Crystal	Space group	Case	measured	Method	Remark	Result
diamond cubic elemental silicon	-	-	shear modulus 64.1 GPa, Young's modulus 160 GPa (roughly), C11 166 GPa (diamond, ultrasonic wave propagation), C12 64 GPa (cubic, single crystal, 298 K, adiabatic), C44 79.6 GPa (single crystal, 298 K, adiabatic)	PBEsol	-	polycrystalline shear modulus in the Voigt-Reuss-Hill approximation 61.62 GPa; polycrystalline Young's modulus (Hill) 151.6 GPa; elastic stiffness c11 156.4 GPa; elastic stiffness c12 62.39 GPa; elastic stiffness c44 73.83 GPa
trigonal TiMo₂ReS₈	P3m1	-	-	rev-vdW-DF2	doubtful: it includes the strain energy of another functional's geometry	enthalpy of formation -0.94 eV/atom
TaVSe5	P2/m	-	-	HSEsol	-	max. atomic spin moment ms 1.322 μ_B
K2PbSnBr6	P4/mmm	at 0.5 GPa	-	PBE	-	ΔV/V0 -2.465 %